crystal; space group; system; theory; remark; result; expt.
tetragonal F4PbSr; P4/mmm; in the SrCaF4 lattice; DFT-PBEsol; -; calculated band-gap energy 3.92 eV; -
monoclinic MnO6SeSr2; C2/m; -; PBE+U; -; formation energy -2.29 eV atom⁻¹; -
cubic Ga16Ni7Ti6; Fm-3m; under 3 GPa; PET-OMat-S (machine-learned potential); -; V/N 14.1 Å^3/atom; -
Ga2AlSb3; Imm2; -; MACE-MPA-0 (machine-learned potential); -; V/N 29.8 Å^3/atom; -
rhombohedral Nb2Se6Ti; R-3; -; DFT (LDA); -; calculated band-gap energy 0.00 eV; -
orthorhombic AlCoTa; Cmmm; -; EAM (force field); doubtful: it relaxed to a cell whose proportions differ from the given one's by over 8%; bulk elastic modulus 151 GPa; -
SrTiO2; R3m; -; MACE-MPA-0 (machine-learned potential); -; lowest zone-center optical phonon frequency (negative if imaginary) 105.2 1/cm; -
trigonal C6Si5Sn; P3m1; -; LAK; doubtful: it includes the strain energy of another functional's geometry; formation energy 0.00 eV atom⁻¹; -
D023 Al3Zr; I4/mmm; under 2.5 GPa; SCAN; -; near-Fermi-level density of states (DOS, window half-width ≈ 0.2 eV) 0.253 states/eV per atom; -
trigonal Se4SnW; P3m1; -; optB88-vdW; -; V/N 24.7 Å^3/atom; -
HfSn2SiO8; C2/m; -; vdW-DF-C09; -; calculated band-gap energy 2.21 eV; -
tetragonal C2InSc6Zn; P4/mmm; -; MACE-MPA-0 (machine-learned potential); -; lowest zone-center optical phonon frequency (negative if imaginary) 97.93 1/cm; -
monoclinic As2I3P5; Cm; under 4 GPa; PBE+D3(BJ); -; "maximum first-shell bond length around phosphorus 2.473 Å; volumetric strain -15.47 %"; -
WMoS3Se; P3m1; -2% biaxial strain in the (0001) plane; rev-vdW-DF2; -; calculated band-gap energy 0.82 eV; -
monoclinic AlF5Ni; C2/m; -; DFT-PBEsol; -; "shortest bond length from Al to its first coordination sphere 1.750 Å; maximum first-shell bond length around aluminum 1.846 Å"; -
tetragonal Al8Ni4Y; I4/mmm; -; DFT-PBE; -; formation energy -0.60 eV atom⁻¹; -
B4 MgO; -; uniaxially strained by -1.6% along [1-100]; DFT-PBEsol; -; "lattice parameter a 3.264 Å; unit cell dimension c 5.068 Å; calculated density 2.835 g cm⁻³; avg. NN distance r_NN 1.969 Å; shortest bond length from O to its first coordination sphere 1.969 Å; maximum first-shell bond length around oxygen 1.989 Å"; unstrained MgO (periclase, cubic, Fm-3m): density 3.6 g/cm³
defect chalcopyrite Ga2Se4Zn; -; biaxial ε_∥ = -1%, (001) plane; PET-OMat-S (machine-learned potential); -; V/N 24.9 Å^3/atom; -
ReS4Sn; -; two-dimensional crystal; DFT-PBE; -; "avg. NN distance r_NN 2.433 Å; thickness between the outermost atoms 3.145 Å; lattice parameter a 3.326 Å; lattice constant b 6.297 Å; ⟨d_NN⟩ (Sn site, 6-fold coordination) 2.662 Å"; -
CdMgCl4; -; sheet; DFT-PBE; -; E_vac − E_CBM 3.79 eV; -
LiBiZr2O6; P4/mmm; -; AM05; -; average electron effective mass 0.45 m_e; -
trigonal IMgSbZn; P3m1; -; r2SCANh; -; calculated minimum direct band gap 0.564 eV; -
hexagonal HfS2; P63mc; -; r2SCAN+rVV10; -; calculated band-gap energy 1.45 eV; HfS2 (P-3m1): band gap 1.9 eV
Mg4ZnO5; R-3m; -; DFT-PBEsol; -; "lattice parameter a 2.988 Å; unit cell dimension c 36.52 Å; calculated density 4.279 g cm⁻³; avg. NN distance r_NN 2.106 Å; shortest bond length from O to its first coordination sphere 2.093 Å; maximum first-shell bond length around oxygen 2.136 Å"; -
monoclinic LaSi4Ti3; Pm; -; DFT-r2SCAN; -; V/N 17.8 Å^3/atom; -
tetragonal MoNiO6Sr2; -; +3% strain along [100], no Poisson relaxation; r2SCAN+rVV10; -; largest local spin magnetic moment μ_spin 1.680 μB; unstrained MoNiO6Sr2 (I4/m): ordered moment 1.92 μB (for Ni, 2 K, neutron powder diffraction)
trigonal Mo2S6W; P3m1; uniaxially strained by +1% along [11-20]; GFN1-xTB (tight binding); doubtful: it relaxed to a cell whose proportions differ from the given one's by over 8%; average electron effective mass 0.83 m_e; -
cubic perovskite CsCaCl3; Pm-3m; +3% biaxial strain in the (110) plane; PET-MAD-S 1.6+D3(BJ) (machine-learned potential); -; V/N 32.2 Å^3/atom; -
cubic perovskite O3PbSn; -; -; DFT-PBEsol; -; average electron effective mass 0.24 m_e; -
Pt3Zn3Sb2; Pmm2; -; PET-OMAD-S (machine-learned potential); without LO-TO splitting; highest Γ-point phonon frequency 202 1/cm; -
monoclinic MoO6W; P21; uniaxially strained by +2.25% along [100]; DFT-PBEsol; -; uniaxial stress (tension positive) 2.183 GPa; -
orthorhombic B5CIn3; Amm2; -; DFT-PBE; -; V/N 13.1 Å^3/atom; -